Calculated properties

Rh3PtZn4 [R-3m]; DFT (r2SCAN); electric field gradient Vzz at Pt 1.75 ×10²¹ V/m²; platinum electric field gradient (EFG) asymmetry parameter 0.00
Sr5As2OSe [Cmc21]; r²SCAN+rVV10; Sr rms displacement from equilibrium along a, ⟨u_a²⟩^(1/2), at 298 K 0.101 Å; rms vibrational amplitude of Sr in the b direction at 298 K 0.111 Å; rms vibrational amplitude of strontium in the c direction at 298 K 0.116 Å; As rms displacement from equilibrium along a, ⟨u_a²⟩^(1/2), at 298 K 0.094 Å; rms vibrational amplitude of As in the b direction at 298 K 0.109 Å; rms vibrational amplitude of arsenic in the c direction at 298 K 0.109 Å
SrCoPdGe2 [I-4m2]; r²SCAN + spin-orbit coupling; magnetocrystalline anisotropy energy per unit volume 0.0009 MJ/m³; MAE 0.0006 meV per magnetic atom
Sr2NpTe4 [Pbam]; r²SCAN+rVV10; Te 5p-band center vs. VBM (occupied states) -1.40 eV
Zn2VN3 [Cmc21], N-site vacancy, 8b lattice site, (x, y, z) = (0.15, 0.18, 0.39), host decomposition phases as chemical reservoirs; r²SCAN with HSE06 band edges; defect formation energy of the -1 charge state for EF at the valence band edge 4.13 eV
a-ZrAlNi (atomic ratio Zr:Al:Ni = 60:23:17); DFT (r2SCAN) (remark: a learned potential made the glass; the density missed its lab check); elastic modulus 82.490 GPa; mean coordination by solid-angle shells 12.123; mean bond length by solid-angle shells 3.006 Å
Ta2FeCoIr2Zn2 [P-4m2]; r²SCAN + spin-orbit coupling; Fe orbital magnetic moment (spin quantization axis along [110]) 0.072 μ_B; local orbital moment on Fe for spin quantisation along the c axis 0.076 μ_B; local orbital moment on Co for spin quantisation along the c axis 0.049 μ_B
cesium octafluororhenate(VII) (CsReF8) [P4/nmm], valence-band holes; HSE06 + spin-orbit coupling (remark: The holes are so heavy that they may hop rather than move in bands, which the calculation assumes); peak relaxation-time-normalized power factor at 300 K 2.4 ×10¹⁰ W/(m K² s); peak relaxation-time-normalized power factor at 600 K 1.5 ×10¹⁰ W/(m K² s); peak relaxation-time-normalized power factor at 900 K 1.3 ×10¹⁰ W/(m K² s)
Ni2IrAu [P4/mmm], 197Au Mössbauer spectrum; DFT (r2SCAN); quadrupolar splitting for Au 0.94 mm/s; electric field gradient Vzz at Au 8.89 ×10²¹ V/m²; gold electric field gradient (EFG) asymmetry parameter 0.00
Mn3Pd4Sn [I4/mmm]; r²SCAN + spin-orbit coupling; local orbital moment on Sn for spin quantisation along the c axis 0.002 μ_B; orbital moment μL of Sn for spins parallel to the a axis 0.002 μ_B
TaNiTe5 [Cmcm], holes; r²SCAN + spin-orbit coupling (remark: The undoped crystal's own electrons and holes change the coefficient by 10 μV/K or more up to 10²¹ per cm³ at 300 K, up to 10²¹ at 600 K and up to 10²¹ at 900 K, and the second set's often at heavier doping and lower temperature too. Those values, of which some even have their sign reversed, hang on the overlap, and on giving electrons and holes the same relaxation time. r2SCAN can close a real gap. HSE06 gives these bands no gap); thermopower at 600 K for a doping level of 1e+18 cm⁻³ -4 μV K⁻¹; thermopower at 600 K for a doping level of 1e+19 cm⁻³ -4 μV K⁻¹; thermopower at 600 K for a doping level of 1e+20 cm⁻³ -4 μV K⁻¹; thermopower at 600 K for a doping level of 1e+21 cm⁻³ -3 μV K⁻¹
SrCaAu2Al2 [P-3m1]; DFT (r2SCAN); electric field gradient Vzz at Au 29.5 ×10²¹ V/m²; gold electric field gradient (EFG) asymmetry parameter 0.00; Au quadrupolar coupling constant CQ (absolute value) 390 MHz; Au NQR frequency ν_NQR (highest line) 195 MHz
ZnTi(BO3)2 [P21/c], O-site vacancy, Wyckoff position 4e at (0.06, 0.67, 0.9); DD-RSH-CAM (remark: further charges may be stable); (+2/+1) charge transition level below the CBM 2.10 eV; (+1/0) charge transition level below the CBM 0.78 eV
Cu2GaAlSe4 [I-42m], Sm atom occupying a Cu lattice site; hybrid DFT (HSE06) (remark: further charges may be stable; 4f levels left out); (+2/0) charge transition level above the VBM 1.03 eV; (+2/0) charge transition level below the CBM 0.34 eV
LaYPt2Ge4 [Immm]; DFT (r2SCAN); electric field gradient Vzz at Pt -7.24 ×10²¹ V/m²; platinum electric field gradient (EFG) asymmetry parameter 0.73
CuScS2 [P3m1]; GW (G0W0 from r²SCAN); calculated minimum vertical gap between the valence and conduction bands 2.78 eV; calculated band gap with SOC 2.00 eV; calculated minimum direct band gap with spin-orbit coupling 2.77 eV; vs experimental value: smallest direct gap 2.3 eV (optical absorption), band gap 1.8 eV (optical absorption)